Computed values

crystal	space group	case	method	calculated band gap [eV]	measured
InGaN2	P3m1	-1.2% uniaxial strain along [0001]	DFT (PBEsol)	0.37	In0.5Ga0.5N (alloy, wurtzite, P63mc): band gap = 1.75 eV (film, 295 K, optical absorption)
Ta4Li2O11	R-3c, no. 167	-	HSE06@PBE	5.28	-
hexagonal CdS	-	[0001] axis strained uniaxially by -2.4%	PBE+D3	1.21	unstrained CdS (P63mc): band gap = 2.4 eV (295 K)
GaAs	R-3m, no. 166	cell parameters taken from GaP	PBEsol+D3(BJ)	0.15	unstrained GaAs (phase not stated): band gap = 1.43 eV (near room temperature)
SnC7	P-6m2, no. 187	-	PBE+D3(BJ)	0.00	-
CrCuO2	C2/m, no. 12	[001] axis strained uniaxially by +1.6%	DFT (PBEsol)	1.13	unstrained CrCuO2 (R-3m): band gap = 3.2 eV
Mg4AsCl5	P-62m, no. 189	-	PBE0	4.28	-
ordered Ge0.5Si0.5O2	Cmmm, no. 65	external pressure of 6 GPa	GLLB-SC	5.27	-